C22H12S4 [P-1], at 4 GPa; SCC-DFTB+LJ (tight binding); computed VBM–CBM gap 1.5 eV
intermetallic Pt7Cu [Fm-3m], at 2.5 GPa; DFT-LDA; computed VBM–CBM gap 0.0 eV
lithium lutetium palladium germanide LiLuPdGe [F-43m]; HSEsol; computed VBM–CBM gap 0.6 eV
indium gallium copper oxide InGaCuO4 [R3m]; DFT (r2SCAN); computed VBM–CBM gap 0.0 eV
MgSiAsP [Cc], P1 order with 67% unlike pairs; SCAN; computed VBM–CBM gap 1.5 eV
carbon disulfide [Cmce], at 1.5 GPa; HSE06+D3(BJ); computed VBM–CBM gap 3.5 eV
manganese rhodium oxide MnRhO4 [P2_1]; BEEF-vdW; computed VBM–CBM gap 0.0 eV
intermetallic Ti2Ru [P-3m1]; r2SCAN+rVV10; computed VBM–CBM gap 0.0 eV
intermetallic Nb2VW [P4/mmm]; HSE12s; computed VBM–CBM gap 0.0 eV
Y2Sb2Te3 [R-3m]; mBEEF; computed VBM–CBM gap 0.0 eV
PdSnTeSe3 [P21], -1% uniaxial strain along [010]; hybrid DFT (HSE06); computed VBM–CBM gap 0.6 eV
Sc2GeTe [P3m1], P3m1 order with 25% unlike pairs; hybrid DFT (HSE06); computed VBM–CBM gap 0.0 eV
calcium europium iron silicide CaEuFe4Si4 [Cmmm], (010)-plane biaxial strain: -1%; DFT (r2SCAN) (remark: doubtful: it relaxed to a cell whose proportions differ from the given one's by over 8%); computed VBM–CBM gap 0.0 eV
Sc6Sn2C [P-3m1]; BEEF-vdW; computed VBM–CBM gap 0.0 eV
Cu4P3S4 [P-1], -2.4% biaxial strain in the (001) plane; B1WC; computed VBM–CBM gap 2.1 eV
vanadium boride V3B2 [P4/mbm], +1.6% equibiaxial strain in (001), other strain components zero; DFT (PBEsol); computed VBM–CBM gap 0.0 eV [experiment: unstrained V3B2 (P4/mbm): band gap 0 eV (metallic, no gap)]
potassium vanadium chloride KVCl6 [F-43m], under uniaxial strain of -1% in the [111] direction; hybrid DFT (HSE06); computed VBM–CBM gap 2.0 eV
Na2SrSe2 [P-3m1]; hybrid DFT (HSE06); computed VBM–CBM gap 3.3 eV
Ge4SiC3 [Pmm2], at 2 GPa; GW (G0W0 from HSE06); computed VBM–CBM gap 0.4 eV
bismuth selenide Bi2Se [P-3m1]; r2SCAN+D3(BJ); computed VBM–CBM gap 0.0 eV
ordered SnZnTe0.5S0.5Se [P3m1], at 2 GPa; DFT-LDA; computed VBM–CBM gap 0.0 eV
Ti4RuNiAl6 [Imm2]; HISS; computed VBM–CBM gap 0.0 eV
delta′-niobium nitride [P6_3/mmc], under uniaxial strain of +1.5% in the [11-20] direction; hybrid DFT (HSE06); computed VBM–CBM gap 0.0 eV [experiment: unstrained NbN (Fm-3m): band gap 0 eV (a metal, no gap)]
intermetallic CoSnAl2 [Cmcm], at the lattice parameters of CoGaAl2; r2SCAN-L; computed VBM–CBM gap 0.0 eV